Calculated properties

YbFe2O4 (R-3m, rhombohedral) | r2SCAN meta-GGA | spin moment at the Yb site: 0.73 μ_B | spin moment at the Fe site: 3.58 μ_B | spin moment at the O site: 0.16 μ_B
rock-salt YbP | BEEF-vdW | spin moment at the Yb site: 0.00 μ_B [experiment: ordered moment = 0.79 μB (for Yb)]
K6Yb3P5S20 (C2/c, monoclinic) | r2SCAN+rVV10 | spin moment at the Yb site: 0.76 μ_B
Yb-211 (BaYb2CuO5) | HSEsol | spin moment at the Yb site: 0.98 μ_B | spin moment at the Cu site: 0.70 μ_B
LiYbW2O8 (P2/c) | RPBE | spin moment at the Yb site: 0.79 μ_B
Yb2CdS4 (Fd-3m, cubic) | RPBE | spin moment at the Yb site: 0.49 μ_B
YbAgGe (P-62m, hexagonal) | revTPSS | spin moment at the Yb site: 0.00 μ_B [experiment: ordered moment = 1.62 μB (for Yb, neutron diffraction)]
NaYbP2S6 (P-1) | revPBE+D3 | spin moment at the Yb site: 0.54 μ_B
NaCl-type YbAs | optB86b-vdW | spin moment at the Yb site: 0.00 μ_B [experiment: ordered moment = 0.82 μB (for Yb)]
double perovskite Ba2YbTaO6 | DFT-LDA | spin moment at the Yb site: 0.82 μ_B
α-KYbW2O8 | r2SCAN meta-GGA | spin moment at the Yb site: 0.96 μ_B
KYbSiS4 (P2_1, monoclinic) | LAK | spin moment at the Yb site: 0.76 μ_B
NaYbS2 (R-3m, rhombohedral) | r2SCAN0 | spin moment at the Yb site: 0.99 μ_B
monoclinic double perovskite Sr2YbNbO6 | DFT (PBE) | spin moment at the Yb site: 0.83 μ_B
Yb2Ti2O7 (Fd-3m) | vdW-DF2 | spin moment at the Yb site: 0.78 μ_B [experiment: ordered moment = 0.95 μB (for Yb, at 0.06 K, by neutron diffraction, on a powder)]
YbVO4 (I4_1/amd, tetragonal) | DFT (PBE) | spin moment at the Yb site: 0.81 μ_B